First-principles data

monoclinic cadmium metasilicate | vdW-DF-cx | cell volume per atom: 13 Å3/atom; vs expt.: volume 12.62 Å³/atom (293 K, diffraction)
niobium iron antimonide (NbFeSb) (F-43m) | PBE+D3 | cell volume per atom: 17 Å3/atom
rubidium hexafluorozirconate (Rb2ZrF6) (P-3m1) | optB86b-vdW | cell volume per atom: 17 Å3/atom; vs expt.: volume 17.60 Å³/atom (diffraction)
chiral clathrate Ba6Ge25 | r²SCAN+rVV10 | cell volume per atom: 25 Å3/atom
Sc5Pb3 (P63/mcm) | r²SCANh | cell volume per atom: 24 Å3/atom; vs expt.: volume 23.90 Å³/atom (diffraction)
BiSeI (Pnma) | LDA | cell volume per atom: 31 Å3/atom; vs expt.: volume 32.34 Å³/atom (293 K, diffraction)
orthorhombic lanthanum scandate (Pnma) | rev-vdW-DF2 | cell volume per atom: 13 Å3/atom; vs expt.: volume 13.31 Å³/atom (diffraction)
3C-silicon carbide (F-43m) | PBEsol | cell volume per atom: 10 Å3/atom; vs expt.: volume 10.35 Å³/atom (diffraction)
lithium hydroxide (LiOH) (P4/nmm) | vdW-DF3-opt2 | cell volume per atom: 9 Å3/atom; vs expt.: volume 9.08 Å³/atom (diffraction)
GaMo4S8 (F-43m) | r2SCAN | cell volume per atom: 18 Å3/atom; vs expt.: volume 17.77 Å³/atom (diffraction)
enargite-type copper thiophosphate | PBE+D3 | cell volume per atom: 17 Å3/atom; vs expt.: volume 17.52 Å³/atom (diffraction)
hexaindium heptasulfide (In6S7) (P21/m) | LDA | cell volume per atom: 22 Å3/atom; vs expt.: volume 22.86 Å³/atom (diffraction)
zircon-type LuVO4 (I41/amd) | PBE+D3 | cell volume per atom: 13 Å3/atom; vs expt.: volume 12.80 Å³/atom (298 K, diffraction)
B2 cesium iodide | PBE | cell volume per atom: 51 Å3/atom; vs expt.: volume 47.62 Å³/atom (diffraction)
cotunnite-type SrH2 (Pnma) | PBE | cell volume per atom: 15 Å3/atom; vs expt.: volume 14.93 Å³/atom (293 K, diffraction)
cementite-type Pd3Si | revPBE | cell volume per atom: 15 Å3/atom
PtHg (P4/mmm) | revPBE | cell volume per atom: 18 Å3/atom; vs expt.: volume 16.88 Å³/atom (diffraction)
HgCr2S4 (Fd-3m) | revTPSS | cell volume per atom: 19 Å3/atom
Pb2MnO4 (P-421c) | vdW-DF3-opt2 | cell volume per atom: 15 Å3/atom; vs expt.: volume 14.98 Å³/atom (diffraction)
B1 barium sulphide | HSE06 | cell volume per atom: 33 Å3/atom; vs expt.: volume 32.58 Å³/atom (diffraction)
Ba3Gd2P4S16 (Pbcn) | r²SCAN+rVV10 | cell volume per atom: 25 Å3/atom; vs expt.: volume 24.87 Å³/atom (293 K, diffraction)
nickel niobate (NiNb2O6) (Pbcn) | PBE+U | cell volume per atom: 12 Å3/atom; vs expt.: volume 11.09 Å³/atom (diffraction)
cobalt triantimonide (CoSb3) (Im-3) | RPBE | cell volume per atom: 24 Å3/atom; vs expt.: volume 23.05 Å³/atom (diffraction)
hexagonal holmium manganite (P63cm) | PBE | cell volume per atom: 12 Å3/atom; vs expt.: volume 12.43 Å³/atom (diffraction)